Simulation summary

Lu₂AsBi (R3̄m), in the La₂AsBi lattice by r²SCAN => D(E) averaged from about 0.2 eV below to about 0.2 eV above EF 0.087 states/eV per atom
WRu2VC4 (Pmm2) by HSE06 => D(E) averaged from about 0.2 eV below to about 0.2 eV above EF 0.120 states/eV per atom
Ta4W3 (I4/mmm) by WC => D(E) averaged from about 0.2 eV below to about 0.2 eV above EF 0.856 states/eV per atom
TaIr2Cu (I4/mmm), -1.6% biaxial strain in the (001) plane by r2SCAN+SOC => D(E) averaged from about 0.2 eV below to about 0.2 eV above EF 0.560 states/eV per atom, mean Fermi velocity ⟨vF⟩ 4.883 10⁵ m/s, strain energy 5.798 meV atom⁻¹, average in-plane stress (tensile positive) -4.179 GPa
PbAg₂SrS₄ (I222), in the SrAg₂GeS₄ lattice by PBEsol => D(E) averaged from about 0.2 eV below to about 0.2 eV above EF 0.448 states/eV per atom
Ti₂ScB₆ (P6/mmm) by HSE06 => D(E) averaged from about 0.2 eV below to about 0.2 eV above EF 0.150 states/eV per atom
GaFe (Pm3̄m) by HISS (remark: doubtful: the run may have ended in a false, metastable or unconverged electronic or spin state) => D(E) averaged from about 0.2 eV below to about 0.2 eV above EF 0.398 states/eV per atom, spin polarisation of the electronic states near the Fermi level -52.01 %, c11 -420.7 GPa, c12 119.2 GPa, c44 -339.7 GPa, highest spin magnetic moment among all atomic sites 2.645 μB
TlPdMg₄ (I422) by HSE12s+SOC => D(E) averaged from about 0.2 eV below to about 0.2 eV above EF 0.300 states/eV per atom
SnPd₂Mg (Fm3̄m) by r2SCAN-L => D(E) averaged from about 0.2 eV below to about 0.2 eV above EF 0.355 states/eV per atom, mean Fermi velocity ⟨vF⟩ 9.685 10⁵ m/s
GaAg₂SrGe (I4mm) by r2SCAN+D3(BJ)-ATM => D(E) averaged from about 0.2 eV below to about 0.2 eV above EF 0.364 states/eV per atom, Drude ħω_p (rms average over x, y and z) 5.556 eV, basal-plane Drude plasma energy ħω_p 4.742 eV, ωp ∥ c 6.902 eV, mean ρ0 × λ over crystal directions 14.21 10⁻¹⁶ Ω m², ρλ figure of merit for basal-plane transport 17.59 10⁻¹⁶ Ω m²
ordered Sn₀.₄Si₀.₄Ge₀.₂ (R3m), uniaxial strain ∥ [0001]: -2.4% by LAK => D(E) averaged from about 0.2 eV below to about 0.2 eV above EF 0.025 states/eV per atom
Sr₂Si₃Al₅ (P4̄m2) by HISS (remark: doubtful) => D(E) averaged from about 0.2 eV below to about 0.2 eV above EF 0.312 states/eV per atom
Mo₃ZrGe₂ (I4mm) by r²SCAN => D(E) averaged from about 0.2 eV below to about 0.2 eV above EF 0.421 states/eV per atom, Drude ħω_p (rms average over x, y and z) 2.131 eV, basal-plane Drude plasma energy ħω_p 2.353 eV, ωp ∥ c 1.597 eV, mean ρ0 × λ over crystal directions 44.77 10⁻¹⁶ Ω m², ρλ figure of merit for basal-plane transport 37.26 10⁻¹⁶ Ω m²
Zr₂SiN (R3̄m) by r2SCAN+rVV10 => D(E) averaged from about 0.2 eV below to about 0.2 eV above EF 0.486 states/eV per atom, mean Fermi velocity ⟨vF⟩ 5.568 10⁵ m/s
Zr3MnO (Pm-3m), -2% uniaxial strain along [110] by r²SCAN => D(E) averaged from about 0.2 eV below to about 0.2 eV above EF 0.712 states/eV per atom, spin polarisation of the electronic states near the Fermi level -31.46 %, highest spin magnetic moment among all atomic sites 4.089 μB, strain energy 3.325 meV atom⁻¹, σ (uniaxial, tension positive) -2.979 GPa
L12 Mn₃Ge, biaxially strained by +2% in the (001) plane, cell otherwise fixed by r²SCAN => D(E) averaged from about 0.2 eV below to about 0.2 eV above EF 0.760 states/eV per atom, mean Fermi velocity ⟨vF⟩ 3.041 10⁵ m/s, spin polarisation of the electronic states near the Fermi level -24.18 %, highest spin magnetic moment among all atomic sites 3.326 μB, strain energy 9.459 meV atom⁻¹, average in-plane stress (tensile positive) 4.825 GPa; vs lab value: unstrained Mn3Ge (Pm-3m): ordered moment = 0.87 μB (powder, for Mn, saturation magnetisation per Mn)